Compound  Symmetry  Case  Theory  Remark  Result  expt.
Mn2ZnAl  P4/mmm  -  revPBE  -  mean density of states in a window of roughly ±0.2 eV centred on E_F 0.669 states/eV per atom; avg. Fermi velocity v_F 3.748 10⁵ m/s; spin polarization P close to the Fermi level -49.23 %; largest local magnetic moment (spin contribution) 2.587 Bohr magnetons  -
CdI2-type GeI2  P-3m1  sheet, 4 layers  rev-vdW-DF2  -  cleavage energy E_cl 0.22 J/m²  -
MoW2S6  Cm  nanosheet, 1 layer  r²SCAN+D3(BJ)  -  E_vac − E_VBM 5.98 eV  -
ZrS2  Pca21  (100) surface, 9.6 Å film  DFT (LDA)  -  electron affinity χ 3.41 eV  -
InAs  -  thin (110)-oriented layer, about 9 Å thick, with P for the outermost As  HSE06@PBE  -  computed E_g^dir 1.430 eV  -
ordered Cd0.6Hg0.4Se0.2Te0.8  I-4m2  -  DFT-PBEsol  -  atomic volume 32.6 Å^3/atom  -
HfSSe  P2/m  -  PBE0@PBE  -  computed widest gap in the density of states around E_F 1.827 eV; computed HOMO-LUMO gap 1.827 eV  -
K3NbO8  I-42m  neutral V_K (12-fold site), 24-atom cell, from the pure elements  DFT (LDA)  doubtful: it includes the strain energy of another functional's geometry  formation energy 4.43 eV  -
hcp Co  -  (0001) surface plane, 14.1 Å film  DFT (r2SCAN)  -  workfunction 5.00 eV  work function 5.1 eV (hcp, (0001) face, 300 K, photoemission)
Ge2Si3C3Sn2  P3m1  neutral C-on-Si antisite (site 3 of 3), 30-atom cell  DFT (r2SCAN)  -  mean density of states in a window of roughly ±0.4 eV centred on E_F 0.062 states/eV per atom  -
TiTaCN  R3m  (11-20) surface plane, 9.2 Å film  DFT (r2SCAN)  -  E_surf 3.10 J/m²  -
Hf5NbC6  P-3m1  neutral V_Hf (site 3 of 3), 48-atom cell, from the pure elements  PET-MAD-S 1.6 (machine-learned potential)  -  formation energy 8.20 eV  -
Si  -  neutral V_Si, 54-atom cell, from the pure elements  DFT-PBEsol  doubtful: it includes the strain energy of another functional's geometry  formation energy 3.11 eV  Si (Fd-3m): vacancy formation energy 4 eV (high-purity bulk, annealed in hydrogen)
FeSi-type PtAl  -  (001) surface plane, 7.4 Å film  WC  -  workfunction 4.65 eV  -
Cs3RbWSeO6  P3  -  DFT (LDA)  -  mixing enthalpy with respect to P3 Cs4WSeO6 and P3 Rb4WSeO6 -2.242 meV per atom  -
CdH2  Fm-3m  (111) surface plane, 17.5 Å film  DFT (r2SCAN)  doubtful: the cells may differ in a second way, such as a distortion that only some of them made, so their differences needn't come from the stated change  separation of the film's two opposite outermost atomic planes 18.55 Å; minimum interatomic distance 1.711 Å  -
NiSi  Pmmn  (100) surface, 4.4 Å film  optB88-vdW  doubtful: it includes the strain energy of another functional's geometry  E_surf 1.59 J/m²  -
TiInO3  R3c  -  PBE+rVV10L  -  mean density of states in a window of roughly ±0.4 eV centred on E_F 0.490 states/eV per atom; spin polarization P close to the Fermi level 51.11 %; largest local magnetic moment (spin contribution) 0.537 Bohr magnetons  -
ordered W0.5Mo0.5Si2  Cmmm  neutral V_W, 36-atom cell, from the pure elements  DFT-PBEsol  -  formation energy 3.46 eV  -
Li4AlGa3C4  P-43m  -  DFT (LDA)  -  E_form -0.01 eV per atom  -
InAlS3  R-3  -  DFT-PBE  -  computed widest gap in the density of states around E_F 1.248 eV; computed HOMO-LUMO gap 1.248 eV  -
ZrCuSiAs  P4/nmm  -  DFT (r2SCAN)  -  computed band gap 0.00 eV  -
γ-CuI  F-43m  neutral Cu_I, 32-atom cell  DFT-PBE  -  average outward displacement of the defect's nearest neighbors -0.189 Å; max. displacement of host atoms 0.189 Å  -
ordered GaAs0.8Sb0.2  R3m  (11-20) surface plane, 6.2 Å film  AM05  -  E_vac − E_VBM 4.83 eV  -
CoNiSi4  R-3m  As_Si (10-fold site), 1 in 16  DFT-PBEsol  -  mean density of states in a window of roughly ±0.4 eV centred on E_F 0.207 states/eV per atom  -
ordered In0.5Ga0.25Al0.25Sb  Pmm2  -  PET-OMat-S (machine-learned potential)  -  bulk modulus B_0 41 GPa  -
Fe3Co2  Fmmm  (010) surface, 7.9 Å film  DFT-PBEsol  doubtful  E_surf 1.70 J/m²  -
HfWO4  I-4m2  (100) surface plane, 4.0 Å film  DFT-PBE  -  E_surf 0.79 J/m²  -
wurtzite AlN  P63mc  neutral O interstitial, 36-atom cell  DFT-PBE  -  max. displacement of host atoms 0.545 Å  -
PdSe2  Pa-3  (001) surface, 12.4 Å film  DFT-PBE  -  E_surf 0.20 J/m²  -
ordered TiS1.5Se0.5  Cm  -  DFT (r2SCAN)  doubtful: it includes the strain energy of another functional's geometry  E_form -1.27 eV per atom  -
LiAg2In2  R-3m  -  DFT (LDA)  -  mean density of states in a window of roughly ±0.4 eV centred on E_F 0.258 states/eV per atom  -